Formula	Space group	System	Theory	Calculated energy band gap [eV]	observed
InPS$_{4}$	I$\bar{4}$	-	HSE06 hybrid DFT	3.46	band gap = 3.44 eV
La17BiSc6O36	P1	-	HSE06 hybrid DFT	5.00	-
N$_{3}$Sc$_{2}$Y	P$\bar{3}$m1	-	G0W0 with spin-orbit coupling	1.05	-
AgCdVO4	Pnma	-	an optimally tuned hybrid with spin-orbit coupling	4.86	-
InN$_{2}$Zr$_{3}$	P6$_{3}$/mmc	-	r²SCAN+rVV10	0.00	-
Zn4CoSn3P16O48	P1	-	HSE06 hybrid DFT	4.27	-
Mg2NbN3	C2/c	-	HSE06 hybrid DFT	2.30	-
FO$_{3}$STl	Pnma	start: r²SCAN	GW (G0W0@r²SCAN)	7.98	-
BaO$_{6}$SnSrZr	F$\bar{4}$3m	-	HSE06 hybrid DFT	6.01	-
Mg2ZnO3	Immm	-	DD-RSH-CAM with spin-orbit coupling	6.52	-
Zr4PdCu3	Pmm2	-	r2SCAN meta-GGA	0.00	-
Al$_{24}$Ca$_{15}$CdO$_{52}$	R3m	-	HSE06 hybrid DFT	5.35	-
GaSe$_{3}$Si	P$\bar{3}$1m	-	G0W0 with spin-orbit coupling	1.76	-
F$_{9}$FeGa$_{2}$	P$\bar{3}$m1	-	HSEsol	5.30	-
La24Ga7VO48	Cm	-	r²SCANh	2.44	-
Cu$_{2}$NiO$_{5}$Si	C2/m	-	r²SCANh	2.67	-